hcp Ru | DFT (LDA) | average volume per atom 13 Å³ per atom; vs experiment: volume = 13.55 Å³/atom (diffraction)
orthorhombic TaTiCo₃Al₃ (space group Pmm2) | DFT (r2SCAN) | frequency of the lowest Γ-point optical mode (negative values denote imaginary frequencies) 46.95 1/cm
trigonal HfMn₃Ga₈ (space group P3m1), at 1.5 GPa | DFT (PBEsol) | reflectance (589 nm) 59.02 % | refractive index at a wavelength of 589 nm 3.348 | extinction coefficient at 589 nm 3.711 | refractive index at a wavelength of 193 nm 0.802 | extinction coefficient at 193 nm 2.746
tetragonal LiMnAs (space group P4/nmm), +0.5% biaxial strain in the (100) plane | DFT (PBEsol) | max. atomic spin moment ms 3.449 Bohr magnetons | E_strain 0.229 meV per atom | average in-plane stress (tensile positive) 0.551 GPa; vs experiment: unstrained LiMnAs (tetragonal, antiferromagnetic, P4/nmm): ordered moment = 3.72 μB (for Mn, 1.6 K, neutron powder diffraction)